Calculated properties

Q: What does DFT-r2SCAN give for the Y₇Ta₃O₁₈(010) surface [P1̄, no. 2]?
A: The surface energy γ is 1.1 J/m2.

Task: estimate the DFT-HSE06 result for Ga2TeSe [P63mc].
Answer: calculated direct band gap 1.24 eV and calculated energy gap including spin-orbit interaction 1.15 eV
As measured, GaTe0.5Se0.5 (alloy, monoclinic, C2/m) has a band gap of 1.8 eV (nanostructure, photoluminescence).

Q: What does DFT-r2SCAN give for InP4N6 [C2/m]?
A: The ΔEf is -0.4 eV/atom.

Task: estimate the DFT-r2SCAN result for Nb₅TcNi₂B₆ [Amm2, no. 38].
Answer: volume per atom 11 A^3/atom

Task: estimate the DFT-r2SCAN result for Al2SiO5 [Cmcm].
Answer: volume per atom 9 A^3/atom
In experiments on Al2SiO5 (P-1), the volume is 9.13 Å³/atom (diffraction).

Task: estimate the DFT-r2SCAN result for the CaTe(101̄0) surface [P6₃/mmc, no. 194].
Answer: IP 5.0 eV

Q: What does DFT-r2SCAN give for the Cd₂ZnAlSi₂As₅S(100) surface [P1, no. 1]?
A: The surface energy γ is 0.5 J/m2.

Task: estimate the DFT-r2SCAN result for the Cs₂NaP₃O₉(201) surface [P2₁3, no. 198].
Answer: surface energy γ 0.3 J/m2

Task: estimate the r2SCANh result for Mn₃ClF₅ [Cm, no. 8].
Answer: net magnetization 0.6 Bohr magnetons per atom

Task: estimate the r2SCAN+rVV10 result for In₄S₅ [I4/m, no. 87].
Answer: theoretical density 5.19 g/cm3, formation energy with respect to competing phases 75 meV/atom, atomization energy per atom 3.55 eV/atom and N(EF) 0.19 per eV per atom

Q: What does DFT-r2SCAN give for FeRu3Si6 [Pbcn]?
A: The calculated bandgap energy is 0.7 eV.

Q: What does r2SCAN+rVV10 give for the Ag₃SnGe₃SiP₆(211̄) surface [Cm, no. 8] (remark: may be polar)?
A: The surface energy γ is 1.1 J/m2.

Q: What does G0W0@PBEsol give for ScZr [P6̄m2, no. 187] (start: PBEsol)?
A: The electron lifetime at 2 eV (G0W0 on PBEsol) is 3.1 fs, the electron inelastic mean free path at 2 eV (G0W0 on top of PBEsol) is 0.8 nm, the hole lifetime at 2 eV (G0W0 on PBEsol) is 1.7 fs, the inelastic mean free path λh for holes at 2 eV from one-shot GW with a PBEsol starting point is 0.6 nm and the electron inelastic mean free path at 5 eV (G0W0 on top of PBEsol) is 0.3 nm.

Task: estimate the DFT-r2SCAN result for Ca6N3IBr2 [P-3m1].
Answer: modulus of elasticity in shear 39 GPa and Young's modulus 96 GPa

Task: estimate the HSEsol result for Mn₂GaAlSi₂ [P4mm, no. 99].
Answer: calculated direct band gap 2.01 eV and theoretical density 6.27 g/cm3

Task: estimate the HSE06, on the structure from r2SCAN+U result for MnTe₂O₅ [Pbcn, no. 60].
Answer: electronic contribution to the dielectric constant 4.11

Q: What does DFT-r2SCAN give for hexagonal Ti₅Si₃?
A: The rms electron velocity at the Fermi level is 2.88 10⁵ m/s, the unscreened plasma frequency along a is 2.26 eV, the plasma frequency along the b axis is 2.26 eV and the Drude plasma frequency for E ∥ c is 3.12 eV.

Task: estimate the DFT-r2SCAN result for the MgTiSb₂O₈(100) surface [Immm, no. 71].
Answer: IP 8.0 eV

Task: estimate the DFT-PBEsol result for Au₅Pb [P6/mmm, no. 191].
Answer: modulus of elasticity in shear 25 GPa and Young's modulus 70 GPa

Q: What does perturbation theory (r2SCAN) give for TlYTe₂ [R3̄m, no. 166] (temperature: 600, bands: hse06, carriers: holes, doping: 19)?
A: The high-frequency dielectric constant used as input to AMSET is 8.9.

Task: estimate the a learned potential, in random cells that it relaxed and DFT didn't result for chalcopyrite BeSiP₂ (pair: Be Si).
Answer: ordering energy from a machine-learning potential, with cells relaxed by the potential rather than by DFT 110 meV/atom

Q: What does HSE06+D3 give for (SOF₃)(BF₄) [P3m1, no. 156]?
A: The calculated bandgap energy is 6.9 eV.

Q: What does r2SCAN+U give for Rb2FeTiO4 [I-4]?
A: The net magnetization is 0.0 Bohr magnetons per atom.

Task: estimate the r2SCAN+rVV10 result for NaPtSeS [C2/m, no. 12].
Answer: ΔEf -0.7 eV/atom

Q: What does DFT-r2SCAN give for OsAl₂ [I4/mmm, no. 139]?
A: The position of the strongest infrared absorption line is 257 cm⁻¹, the integrated intensity of the strongest infrared band is 1779 km/mol per formula unit, the volume-normalised total infrared band strength is 58.04 km/mol per Å³, the fraction of the total IR intensity in the strongest line is 74 % and the highest zone-centre vibrational wavenumber excluding the longitudinal-optical (LO) shift is 472 cm⁻¹.

Q: What does r2SCAN+rVV10 give for Th2ZrS6 [P-62m]?
A: The modulus of elasticity in shear is 51 GPa and the Young's modulus is 133 GPa.

Q: What does r2SCAN+U give for HfV₃O₆ [P1, no. 1]?
A: The theoretical density is 6.52 g/cm3 and the formation energy with respect to competing phases is 33 meV/atom.

Q: What does r2SCAN+U give for AlVO₄ [Cmcm, no. 63] (temperature: 300)?
A: The phonon thermal conductivity κph in the direction where it is highest, from the Boltzmann equation with r2SCAN+U at 300 K is 25.47 W m⁻¹ K⁻¹, the average lattice thermal conductivity of the isotopically pure crystal at 300 K (BTE, r2SCAN+U) is 22.37 W m⁻¹ K⁻¹, the Γ_4ph/Γ_total of heat-carrying phonons at 300 K (r2SCAN+U, BTE) is 3.2 %, the Λ50 (r2SCAN+U phonon BTE, 300 K) is 46.7 nm, the lattice thermal conductivity along the a axis at 300 K from the Boltzmann transport equation with r2SCAN+U is 25.47 W m⁻¹ K⁻¹ and the lattice contribution to the thermal conductivity along b at 300 K (Peierls–Boltzmann equation, r2SCAN with a Hubbard U correction) is 21.74 W m⁻¹ K⁻¹.

Task: estimate the Boltzmann equation in PET-MAD, on a structure that the potential relaxed and DFT didn't result for CuAl₃SiAs₄Se [P1, no. 1] (temperature: 300).
Answer: proportion of lattice thermal conductivity due to interband phonon tunnelling at 300 K (Boltzmann transport, machine-learned interatomic potential) 0.82 %, proportion of heat-carrying phonon scattering due to 4-phonon interactions at 300 K (Peierls-Boltzmann equation, machine-learning force field) 7.6 %, phonon mean free path at 50% cumulative lattice thermal conductivity at 300 K (BTE, machine-learning potential) 208.2 nm, a-axis lattice thermal conductivity at 300 K (BTE, machine-learned potential) 12.27 W m⁻¹ K⁻¹, lattice contribution to the thermal conductivity along b at 300 K (Boltzmann transport, ML interatomic potential) 12.24 W m⁻¹ K⁻¹ and lattice contribution to the c-axis thermal conductivity at 300 K from Boltzmann transport theory with a machine learning potential (MLP) 11.68 W m⁻¹ K⁻¹

Q: What does DFT-r2SCAN give for Sc₃GaZr₃O₁₂ [R3, no. 146]?
A: The volume per atom is 11 A^3/atom.

Task: estimate the DFT-r2SCAN result for the (111) surface of CaCd3Ti2Sn2O12 [P1].
Answer: surface energy γ 1.3 J/m2

Q: What does r2SCAN+rVV10 give for the (011) surface of NdMgSb2 [Pbcm]?
A: The surface energy γ is 0.9 J/m2.